At the PBEsol level, alpha-cristobalite SiO2 (space group P41212) (-1.2% uniaxial strain along [100]) shows a calculated electronic band gap of 5.57 eV. As measured, unstrained SiO2 (phase not stated) has a band gap of 9.0 eV (indirect).

According to MACE-MPA-0 (machine-learned potential), a freestanding sheet of AuAlSe2 (+0.75% in-plane biaxial strain) (remark: doubtful: it relaxed to a cell whose proportions differ from the given one's by over 8%; without LO-TO splitting) has a highest phonon wavenumber at q = 0 (without LO–TO splitting) of 349 cm⁻¹.

At the r2SCAN level, CsCrS2 (space group R-3m) shows a cell volume per atom of 23.1 Å^3/atom.

At the PBE level, LaSnAlTiO6 (space group F-43m) (uniaxial strain ε = -2.4% along [001]) shows a conduction-band effective mass of 1.12 m0.

According to HSE06, a freestanding sheet of HfSnS2Se2 (remark: doubtful) has an ionization energy of 6.31 eV.

According to rev-vdW-DF2, MgSn2GeO4 (space group Cm) (at 0.5 GPa) has a lattice constant a of 4.791 Å, a b lattice parameter of 4.488 Å, a length of lattice vector c of 11.39 Å, a theoretical density of 5.489 g/cm³, an average nearest-neighbor distance of 2.027 Å and a shortest bond length from Sn to its first coordination sphere of 2.112 Å.

At the PBEsol level, TiPdZn2 (space group P4/mmm) ((100) plane strained biaxially by +1.6%, remaining dimensions unchanged) shows a DOS near E_F (about ±0.2 eV) of 0.845 states/eV per atom, a Fermi velocity averaged over the Fermi surface of 3.381 10⁵ m/s, an E(ε) − E(0) of 5.827 meV atom⁻¹ and an average in-plane stress (σ_xx + σ_yy)/2 (tensile > 0) of 4.251 GPa.

At the PBEsol level, CaZrCd4Sb4 (space group P2/m) (-0.5% biaxial strain in the (001) plane) shows an E(ε) − E(0) of 0.411 meV atom⁻¹ and an average in-plane stress (σ_xx + σ_yy)/2 (tensile > 0) of -0.368 GPa.

According to rigid-ion Morse (force field), Ba2SrTi3O9 (space group Amm2) (-1% biaxial strain in the (001) plane) (remark: doubtful) has an E(ε) − E(0) of 2.779 meV atom⁻¹ and an average in-plane stress (σ_xx + σ_yy)/2 (tensile > 0) of -3.605 GPa.

At the PBEsol+U level, CdZnSe2 (space group P-4m2) shows a conduction-band effective mass of 0.08 m0.

According to PBE, Ba2MnMoO6 (space group Fm-3m) (at 4.5 GPa) has a cell volume per atom of 13.1 Å^3/atom. In the lab, Ba2MnMoO6 (Fm-3m) at ambient pressure shows a volume of 13.62 Å³/atom (diffraction).

At the PBE level, BiIn3PAs3 (space group Amm2) shows a theoretical density of 5.420 g/cm³, an average nearest-neighbor distance of 2.691 Å, a lattice constant a of 4.417 Å, a b lattice parameter of 8.961 Å, a length of lattice vector c of 12.53 Å and a mean bond length between the Bi site and its 4 nearest neighbours of 2.845 Å.

At the PET-OMAD-S (machine-learned potential) level, Hg2Zn2SeTe3 (space group Pm) (remark: without LO-TO splitting) shows a highest phonon wavenumber at q = 0 (without LO–TO splitting) of 210 cm⁻¹.

At the PET-MAD-S 1.6 (machine-learned potential) level, Mg2HgSTe2 (space group P3m1) shows an elastic stiffness constant C44 of 12.76 GPa, a Voigt-Reuss-Hill Poisson ratio ν_VRH of 0.339, a v_L (polycrystal) of 3.562 km/s, a speed of sound (shear waves, polycrystal) of 1.759 km/s and a θ_D from the mean sound velocity of 188.1 K.

According to LDA, Ba3ZrHf2O9 (space group P4/mmm) (remark: doubtful) has an orientationally averaged effective hole mass (harmonic average) of 1.187 m0.

According to PBE+U, Gd2Ni5Si4 (space group C2/m) has a net magnetization of 1.33 Bohr magnetons per atom.

At the LDA level, Al3PAsSb (space group Imm2) shows a v_L (polycrystal) of 5.801 km/s, a speed of sound (shear waves, polycrystal) of 3.222 km/s and a θ_D from the mean sound velocity of 372.6 K.

At the mBJ level, ScInSi2O7 (space group C2) shows a calculated direct gap E_g,dir of 5.801 eV.

At the PBEsol level, Zn3SSe2 (space group P3m1) shows a calculated electronic band gap of 1.33 eV.

At the PBE level, cubic Si3N4 ((001)-plane biaxial strain: +1%) shows a cell volume per atom of 8.5 Å^3/atom. In the lab, unstrained Si3N4 (P63/m) shows a volume of 10.40 Å³/atom (295 K, diffraction).

At the PET-OMat-S (machine-learned potential) level, FeCoPtNi (space group Pmmm) shows a cell volume per atom of 12.4 Å^3/atom.

At the PET-OMat-S (machine-learned potential) level, Hf4Al2CN (space group P-3m1) shows an elastic stiffness constant C44 of 99.53 GPa.

At the HSE06 level, FeSbO4 (space group F222) shows a maximum local spin moment of 4.010 Bohr magnetons.

At the MACE-MPA-0 (machine-learned potential) level, B27-TiB ([100]–[001] shear strain: +4.5%) shows an E(ε) − E(0) of 8.852 meV atom⁻¹ and a shear stress σ_s of 5.997 GPa.

According to PBEsol, AgIn2Sn2 (space group I4/mmm) (+1% uniaxial strain along [110]) has a cell volume per atom of 24.0 Å^3/atom.

At the PBEsol level, Hf2TiMoO8 (space group P2) shows a calculated electronic band gap of 0.00 eV.

At the MACE-MPA-0 (machine-learned potential) level, IrPt (space group Pm-3m) shows a formation energy from the elements of 0.39 eV per atom.

According to PBEsol, YFeCu (space group Imma) ((001)-plane biaxial strain: +2%) has a net magnetization of 0.48 Bohr magnetons per atom.

According to PET-OMat-S (machine-learned potential), Li2Be2CTe (space group P4mm) (remark: doubtful: it relaxed to a cell whose proportions differ from the given one's by over 8%) has a G_VRH of 26.09 GPa, a VRH Young's modulus of 69.88 GPa, an elastic stiffness constant C11 of 154.8 GPa, an elastic stiffness constant C12 of 34.37 GPa, an elastic stiffness constant C13 of 35.28 GPa and an elastic stiffness constant C33 of 132.8 GPa.

At the PBE+U level, Sr3ZrMn2O9 (space group P63/mmc) shows a formation energy from the elements of -2.92 eV per atom.

According to LDA, WMo2N3 (space group C2/m) has a calculated electronic band gap of 0.00 eV.

At the PBE+D3(BJ) level, ordered WS1.5Te0.5 (space group P3m1) shows a lattice constant a of 3.234 Å, a length of lattice vector c of 12.52 Å, a theoretical density of 8.659 g/cm³ and an average nearest-neighbor distance of 2.466 Å.